Calculated properties

Q: What does rSCAN give for intermetallic CuAl3 (Pm-3m, no. 221) (remark: doubtful)?
A: The average Fermi velocity is 13.41 10⁵ m/s.

Task: estimate the DFT-PBEsol result for Mo3Ni (Pm-3m).
Answer: average volume per atom 14.0 Å³ per atom

Task: estimate the DFT-PBEsol result for intermetallic RhCo (P4/mmm, no. 123).
Answer: magnetization M 0.78 μB/atom

Q: What does DFT (LDA) give for CuInPI (I212121, no. 24) (under biaxial strain of +1.5% in the (100) plane)?
A: The E_strained − E_unstrained is 1.834 meV atom⁻¹ and the average in-plane stress (σxx + σyy)/2 (tensile > 0) is 0.741 GPa.

Q: What does DFT-r2SCAN give for AlBN2 (P3m1, no. 156)?
A: The theoretical VBM–CBM gap is 4.87 eV.

Task: estimate the DFT-PBE result for rock-salt AgCl (Fm-3m) (+0.8% biaxial strain in the (111) plane) (remark: without LO-TO splitting).
Answer: ω_max(Γ) 93 cm-1
In the lab, unstrained AgCl (Fm-3m) shows a highest zone-centre phonon of 105 cm⁻¹ (290 K, far-infrared reflection).

Q: What does DFT-PBEsol give for BaSr2Ti3O9 (barium strontium titanium oxide) (Cmmm, no. 65)?
A: The effective mass of electrons is 0.54 m0.

Q: What does DFT-PBEsol give for K4Ag2AsBi (Amm2, no. 38) (under biaxial strain of +1.5% in the (001) plane)?
A: The minimum optical phonon frequency ω_min at the Γ point (imaginary modes negative) is 48.76 cm-1.

Task: estimate the GLLB-SC result for Li2BiNbO6 (lithium bismuth niobium oxide) (R3, no. 146).
Answer: hole effective mass (harmonic mean over directions) 3.035 m0

Q: What does r2SCAN+D3(BJ) give for Al3B5N8 (P3m1, no. 156)?
A: The average volume per atom is 10.1 Å³ per atom.

Task: estimate the DFT-r2SCAN result for MoCrO6 (molybdenum chromium oxide) (Amm2, no. 38) (under biaxial strain of -1.5% in the (001) plane).
Answer: longest Cr–X distance (X = first-shell neighbor) 1.761 angstrom and strain along the (001) plane normal 2.248 %

Task: estimate the DFT-PBE result for intermetallic Fe2PtNi (P3m1, no. 156).
Answer: direction-averaged ρλ 7.651 10⁻¹⁶ Ω m², in-plane ρλ product 6.184 10⁻¹⁶ Ω m² and bulk resistivity × MFP, c direction 14.56 10⁻¹⁶ Ω m²

Q: What does DFT-PBEsol give for cubic perovskite cesium calcium tribromide (Pm-3m, no. 221)?
A: The theoretical direct band gap is 4.634 eV.

Task: estimate the DFT-PBE result for Ni3Cu3Sn2 (R3m).
Answer: DOS within ~0.2 eV of EF 0.455 states/eV per atom

Q: What does rev-vdW-DF2 give for ordered PbS0.25Se0.75 (Pmm2, no. 25)?
A: The volumetric mass density is 7.947 g/cc, the average distance from each atom to its closest neighbor is 3.022 angstrom, the unit-cell edge length a is 4.324 angstrom, the unit cell dimension b is 12.26 angstrom, the unit-cell parameter c is 4.327 angstrom and the avg. NN distance at the Pb site (3 neighbors) is 3.033 angstrom.

Q: What does PW91 give for HfCrSb2 (hafnium chromium antimonide) (P-3m1, no. 164) (in the TiCrSb2 lattice)?
A: The magnetization M is 0.65 μB/atom.

Task: estimate the DFT-PBEsol result for CoPd (Pm-3m) (on the lattice of CoFe) (remark: doubtful).
Answer: average Fermi velocity 2.691 10⁵ m/s and electron spin polarization in an energy window around EF -76.99 %

Task: estimate the PBE+D3(BJ) result for CuCd2ZnO4 (copper cadmium zinc oxide) (P3m1, no. 156).
Answer: magnetization M 0.08 μB/atom

Task: estimate the DFT-PBEsol result for MnCdC2O6 (R-3).
Answer: magnetization M 0.50 μB/atom

Q: What does DFT-r2SCAN give for intermetallic TiTaAl6 (Cmmm, no. 65) (under biaxial strain of +3% in the (010) plane)?
A: The average volume per atom is 16.4 Å³ per atom.

Task: estimate the DFT-PBE result for TiBiSc2O6 (R32) (on the lattice of TiYSc2O6).
Answer: magnetization M 0.08 μB/atom

Task: estimate the GFN1-xTB (tight binding) result for Cu3Cl2Br (Immm, no. 71) (remark: doubtful).
Answer: hole effective mass (harmonic mean over directions) 2.315 m0

Task: estimate the DFT-PBEsol result for B3NPAs (Cm, no. 8) (pressure: 2.5 GPa).
Answer: unit-cell edge length a 15.86 angstrom, unit cell dimension b 3.066 angstrom, unit-cell parameter c 5.322 angstrom, volumetric mass density 4.145 g/cc, average distance from each atom to its closest neighbor 1.745 angstrom and minimum first-shell distance around As 1.913 angstrom

Q: What does DFT-PBE give for AgCuO4 (silver copper oxide) (Imma, no. 74) (-2% [010] uniaxial strain)?
A: The magnetization M is 0.00 μB/atom.